1. Sr2MnSeO6 in I4/m, on the lattice of Sr2MnTeO6: PET-OMat-S (machine-learned potential) (remark: without LO-TO splitting) highest zone-center phonon 576 cm⁻¹
2. NbCuB in P-62m: DFT (PBEsol) density of states within about 0.2 eV of the Fermi level 0.469 states/eV per atom, shear modulus (Hill average) 149.0 GPa, Young's modulus (Hill average) 371.8 GPa, elastic constant C11 415.8 GPa, elastic constant C12 144.0 GPa, elastic constant C13 176.3 GPa
3. Sc2InN in R-3m: HISS lowest optical phonon at the zone centre (negative if imaginary) 106.5 cm⁻¹
4. Nb<sub>2</sub>V<sub>3</sub>Fe in R-3m: DFT (PBEsol) (remark: without LO-TO splitting) highest zone-center phonon 408 cm⁻¹
5. gallium niobate (GaNbO<sub>4</sub>) in I-4: HISS calculated smallest direct gap 7.362 eV
6. hexagonal La2O3 in P-3m1, +1.8% shear strain between [1-100] and [0001]: DFT (PBEsol) energy relative to the unstrained cell 1.051 meV/atom, shear stress 1.183 GPa
7. SiGe9 in R3m: HSE06 hybrid DFT calculated smallest direct gap 0.855 eV, hole mass (harmonic mean over directions) 0.090 m_e
8. NiCuTe in F-43m, -3% biaxial strain in the (001) plane: DFT (PBEsol) (remark: without LO-TO splitting) highest zone-center phonon 237 cm⁻¹
9. Hf<sub>2</sub>ZrCN<sub>2</sub> in P3m1: r2SCAN meta-GGA volume 12 Å³ per atom
10. barium orthogermanate (Ba<sub>2</sub>GeO<sub>4</sub>) in I4/mmm, +2% uniaxial strain along [001]: HISS (remark: without LO-TO splitting) highest zone-center phonon 552 cm⁻¹
11. Ag<sub>2</sub>Al in Cmmm: r2SCAN+D3(BJ)-ATM density of states within about 0.2 eV of the Fermi level 0.239 states/eV per atom
12. TaIrNi in P6<sub>3</sub>/mmc: SCAN+rVV10 density of states within about 0.2 eV of the Fermi level 0.222 states/eV per atom
13. Mg3CdSSeTe2 in Cm, at 3 GPa: r2SCAN meta-GGA static dielectric constant 7
14. ScAgCr2O8 in I-4m2, at 2.5 GPa: PET-OMat-S (machine-learned potential) volume 12 Å³ per atom
15. CdHg<sub>2</sub>Zn<sub>3</sub>Se<sub>6</sub> in Pmm2: r2SCAN meta-GGA (remark: without LO-TO splitting) highest zone-center phonon 223 cm⁻¹
16. CuHg<sub>2</sub>AlSe<sub>4</sub> in I-4: TASK hole mass (harmonic mean over directions) 0.247 m_e
17. chalcopyrite copper indium sulfide in I-42d, +2% biaxial strain in the (001) plane: SOGGA volume 21 Å³ per atom; vs lab value: unstrained CuInS2 (I-42d): volume 21.20 Å³/atom (diffraction)
18. MoPtS<sub>2</sub>Te<sub>2</sub> in P3m1: r2SCAN+rVV10 lowest optical phonon at the zone centre (negative if imaginary) 27.27 cm⁻¹
19. CaMg<sub>2</sub>Al<sub>2</sub>Se<sub>6</sub> in P1: PET-OMAD-S (machine-learned potential) volume 28 Å³ per atom
20. γ-cesium tin bromide: r2SCAN meta-GGA lattice constant a 9.649 Å, lattice constant b 4.502 Å, lattice constant c 17.20 Å, density 4.368 g/cm³, mean distance to the nearest neighbour 3.018 Å, mean distance from Br to its nearest neighbour 2.908 Å
21. Ti<sub>6</sub>ZnTe<sub>2</sub> in P-62m: r2SCAN meta-GGA (remark: doubtful) resistivity from phonons at 300 K (in the basal plane) 209.1 μΩ cm, resistivity from phonons at 300 K (along c) 87.29 μΩ cm, electron-phonon coupling constant λ 0.317, electrons' mean free path at 300 K 3.546 nm
22. HfWZr2C4 in Pmmm: r2SCAN+SOC calculated band gap 0.0 eV
23. Sc<sub>2</sub>In<sub>2</sub>AlN<sub>5</sub> in R-3m: DFT (PBEsol) hole mass (harmonic mean over directions) 0.636 m_e, shear modulus (Hill average) 118.9 GPa, Young's modulus (Hill average) 299.2 GPa, elastic constant C11 386.9 GPa, elastic constant C12 132.4 GPa
24. Ca<sub>4</sub>P<sub>2</sub>IBr in P2/m: PET-MAD-S 1.6 (machine-learned potential) lowest optical phonon at the zone centre (negative if imaginary) 57.05 cm⁻¹
25. BaCaBi<sub>2</sub>O<sub>4</sub>I<sub>2</sub> in Amm2: r2SCAN meta-GGA longest distance from Bi to its first shell of neighbours 2.242 Å
26. InAlO<sub>3</sub> in R3c: DFT-LDA calculated smallest direct gap 2.433 eV
27. Ga<sub>2</sub>SiTe in I-42d: r2SCAN meta-GGA volume 26 Å³ per atom
28. Ag2IrCuAl2 in F222: vdW-DF-cx volume 16 Å³ per atom
29. Ru<sub>4</sub>As<sub>6</sub>BiP in Cm: DFT-LDA (remark: doubtful: the gap is so narrow that the bands may be inverted) electron effective mass 0.78 electron masses
30. Fe<sub>2</sub>Ni<sub>3</sub>Au in P4/mmm, on the lattice of Fe2Ni3Cu: MS-PBEl magnetic moment 1.2 μB per atom
31. LiTiPdAl in F-43m: DFT (PBEsol) elastic constant C44 112.6 GPa, Poisson's ratio (Hill average) 0.246, longitudinal speed of sound in a polycrystal 6.427 km/s, transverse speed of sound in a polycrystal 3.731 km/s, elastic Debye temperature 510.0 K
32. Ca<sub>4</sub>AsSbO in I4mm: DFT-LDA elastic Debye temperature 371.3 K